First-principles data

r2SCAN gives B19 MoRh (space group Pmma) an RMS Fermi velocity v_F,rms of 6.06 10⁵ m/s, an intraband plasma frequency for a-axis polarisation of 6.60 eV, a b-axis plasma frequency of 7.68 eV and a c-axis plasma frequency of 6.55 eV.

Meep, on r2SCAN with the gap of HSE06 predicts that garnet-type calcium scandium germanate has a WGP extinction ratio at 193 nm of 2.8 dB and an optical transmission through the wire-grid polarizer (WGP) at 193 nm of 82 %.

r2SCAN predicts that Al2CS(110) surface (space group I-42d) has an E_surf of 1.63 J/m^2.

r2SCAN predicts that TiCo4Al3 (space group I4/mmm) has a formation energy from the elements of -0.56 eV atom⁻¹.

r2SCAN predicts that RbGa7 (space group R-3m) has an atomic volume of 22.5 Å^3/atom. Experiment gives it a volume of 22.46 Å³/atom (diffraction).

r2SCAN gives Sr5Ga2 (space group C2/c) a theoretical VBM–CBM gap of 0.00 eV.

HSE06 predicts that MgHgSn2P4 (space group I-4) has a theoretical direct gap E_g^dir of 1.35 eV.

r2SCANh gives LiLa3Ti2O9 (space group P2_1/c) (remark: without LO-TO splitting) a highest Γ-point phonon frequency of 740 cm^-1.

r2SCAN gives BeSO4 (space group I-4) a highest Γ-point phonon frequency without LO–TO splitting of 1145 cm^-1, a phonon frequency ω of the strongest Raman-active mode with 120 < ω < 400 cm⁻¹ of 360 cm^-1, a scattering efficiency S of the strongest band at Raman shifts from 120 to 400 cm⁻¹ of 24.0 10⁻⁹ per cm and steradian, a peak area of the strongest Raman mode in the 120–400 cm⁻¹ region normalized to the area of the entire spectrum of 19 % and a combined scattering efficiency of all Raman peaks from 120 to 400 cm⁻¹ (longitudinal optical phonons omitted) of 28.2 10⁻⁹ per cm and steradian.

Boltzmann equation in the hybrid HSE06, with Be's mass set to 69.7 predicts that chalcopyrite BeSiAs2 (temperature: 300, mass of: Be, mass: 69.7) has a κ_C/(κ_P + κ_C) at room temperature (phonon BTE, HSE06, mass substitution on one element) of 0.00 %, a Γ_4ph/Γ_total of heat-carrying modes (300 K, BTE, HSE06, modified mass for one element) of 6.0 %, a phonon mean free path at 50% cumulative lattice thermal conductivity at room temperature (BTE, HSE06, one element's mass changed) of 241.2 nm, a κ_L along a at room temperature (HSE06 BTE, one element's mass changed) of 46.88 W m⁻¹ K⁻¹, a lattice thermal conductivity along the b axis at room temperature from the Boltzmann transport equation in HSE06 with the atomic mass of one element changed of 46.88 W m⁻¹ K⁻¹ and a c-axis κ_L at room temperature (HSE06, phonon BTE, one element's mass modified) of 44.97 W m⁻¹ K⁻¹.

r2SCAN gives YMnSi (space group P4/nmm) a calculated density of 4.93 g/cm3, an energy above the lowest-energy combination of other phases of -15 meV per atom, a cohesive energy of 4.68 eV atom⁻¹ and a density of states at the Fermi level of 0.38 per eV per atom.

strained cells' levels (r2SCAN, without spin-orbit coupling) predicts that YCu2ScTe4 (space group P2/m) has a hole deformation potential Ξ_h of 2.0 eV.